Within EAM (force field), Co₄Ni₃Cu in P2/m, #10 is found to have a volume of 11.1 Å^3/atom. Within PBEsol, NaFeP in P4/nmm, #129 is found to have a volume of 15.8 Å^3/atom. Within PBEsol, L12 TiPt₃ in Pm-3m, #221 is found to have a volume of 14.8 Å^3/atom. When it is measured, the volume is 14.80 Å³/atom (diffraction). Nb2Ir3Ru3 in P-3m1 was studied in HSE12s+SOC, where its volume equals 14.3 Å^3/atom. CuGe₂As₃ in Cc, #9 (at 0.5 GPa) was studied in r²SCAN, where its volume equals 21.8 Å^3/atom. HfTi₃CN₂ in P1, #1 was studied in r²SCAN, where its volume equals 11.7 Å^3/atom. ZnRhF₆ in P-3, #147 was studied in PBEsol, where its volume equals 12.2 Å^3/atom. Within MACE-MPA-0 (machine-learned potential), Ti₆MoCu in Pmmm, #47 is found to have a volume of 16.1 Å^3/atom.